With SevenNet-l3i5 (machine-learned potential), we obtain for monoclinic In₂Ti₂O₇ (space group C2/m, No. 12) a mean atomic volume of 14.2 Å³/atom.
Calculations on tetragonal Ti₂Fe₃Al (space group P4/mmm, No. 123) (+2% uniaxial strain parallel to [001]) with DFT-HSE06 yield a calculated energy gap of 0.00 eV.
With DFT-PBEsol, we obtain for orthorhombic Sn₃GaN (space group Cmcm, No. 63) a formation energy of 0.25 eV per atom.
With HLE16, we obtain for orthorhombic Mg₂Pb₃S₃Se₂ (space group Imm2, No. 44) (at a pressure of 2 GPa) a calculated energy gap of 1.49 eV.
With HISS+SOC, we obtain for Sc6PtS2 (space group P-62m) a calculated energy gap of 0.00 eV.
Calculations on Rh5Pt (space group P-62m) (on the lattice of Pd5Pt) with PET-OMat-S (machine-learned potential) yield a c44 of 31.47 GPa, a Poisson's ratio from the Hill-averaged bulk and shear moduli of 0.333, a longitudinal acoustic velocity (polycrystalline average) of 4.306 km/s, a S-wave velocity of the polycrystalline material of 2.155 km/s and an elastic Debye temperature θD of 289.4 K.
Calculations on monoclinic C₄H₁₁NO₂ (space group P2₁/c, No. 14) (at a pressure of 3 GPa) with CHGNet 0.3.0+D3(BJ) (machine-learned potential) (remark: without LO-TO splitting) yield a top zone-centre optical mode of 3392 1/cm.
As measured, BiOF (P4/nmm) has a volume of 14.57 Å³/atom (diffraction). Calculations on zavaritskite (BiOF) with PET-OMat-S (machine-learned potential) yield a mean atomic volume of 15.6 Å³/atom.
Calculations on rhombohedral NiCr₂SnO₆ (space group R3, No. 146) (+1.5% (112̄0) biaxial strain) with DFT-HSE06 yield a calculated energy gap of 4.10 eV.
With r2SCAN+rVV10, we obtain for MoMnNi2 (space group I4/mmm) (remark: doubtful) a net magnetization of 0.54 μB/atom.
With MACE-MPA-0 (machine-learned potential), we obtain for MgBeSnPbAs4 (space group P1) a mean atomic volume of 26.0 Å³/atom.
With GLLB-SC, we obtain for an atomically thin sheet of InSe (uniaxial strain εxx = -0.8%, x ∥ shortest lattice vector) (remark: doubtful) a directionally averaged hole effective mass (harmonic mean) of 4.104 mₑ.